HSE predicts that Mg5SeS3Te (Cm, no. 8) has a volume of 19.8 Å³ per atom. r²SCAN predicts that Zr substituting for Hf (15-fold site) in Hf3Se (Cmcm) (1 in 18) has a ΔE_sub of -0.25 eV. HSE predicts that the (10-10) surface plane of VGaO3 (P63/mmc, no. 194) (8.2 Å film) has a calculated electronic band gap of 2.72 eV. r²SCAN predicts that S substituting for Cl (site 4 of 4) in KMo2O2Cl7 (C2/c) (1 in 14) has a cell spin magnetic moment of 3 Bohr magnetons and a maximum local spin moment of 0.463 Bohr magnetons. GGA-PBEsol gives a neutral lanthanum-on-aluminum antisite (La_Al) (next to 8 Al and 1 Fe) in LaFeAl11 (P-1, no. 2) (26-atom cell, from the pure elements) an energy of formation of 1.62 eV. r²SCAN gives the (100) surface plane of Ti3In (I4/mmm, no. 139) (8.0 Å film) a mean distance to the closest neighbouring atom of 2.796 Å, a film thickness measured between the outermost atomic centers of 6.471 Å and a shortest interatomic distance d_min of 2.754 Å. GGA-PBEsol predicts that Fe3S4 (P63/m, no. 176) has a magnetic moment per atom of 0.53 Bohr magnetons per atom. Experimentally, Fe3S4 (Fd-3m) has a saturation moment per atom of 0.5343 μB (powder, 5 K, magnetometry). GGA-PBEsol predicts that a neutral fluorine-site vacancy (V_F) in LiSrCrF6 (P312, no. 149) (27-atom cell) has a cell spin magnetic moment of 10 Bohr magnetons. GGA-PBEsol predicts that C substituting for P in Ta4CoP (I422) (1 in 4) has a density of states within about 0.4 eV of the Fermi energy of 0.710 states/eV per atom. GGA-PBEsol gives a phosphorus-for-carbon substitution (P_C) (site 3 of 7) in Hf2Ta3V2C7 (R3m, no. 160) (4.76% P) a density of states within about 0.4 eV of the Fermi energy of 0.326 states/eV per atom. r²SCAN predicts that PtAu3 (Pmmm, no. 47) has a density of states within about 0.2 eV of the Fermi energy of 0.354 states/eV per atom and a mean Fermi velocity ⟨vF⟩ of 8.213 10⁵ m/s. MACE-MPA-0 (machine-learned potential) predicts that FeAsO4 (Pmn21) (remark: not the ground state) has a Hill shear modulus of 49.62 GPa, a Young's modulus (Voigt–Reuss–Hill average) of 127.8 GPa, a Poisson's ratio (Voigt–Reuss–Hill average) of 0.287, a longitudinal acoustic velocity (polycrystalline average) of 5.999 km/s, a vt (polycrystal) of 3.277 km/s and an elastic-constant Debye temperature TD of 479.7 K.